Simulation summary

| formula | symmetry | method | cell volume per atom [Å3/atom] | measured |
|---|---|---|---|---|
| Ni2MnCo7 | P3m1, #156 | MACE-MPA-0 (machine-learned potential) | 10.8 | - |
| InAu2Ti | P4/mmm, #123 | HSE06 | 18.4 | InAu2Ti (Fm-3m): volume 17.38 Å³/atom (diffraction) |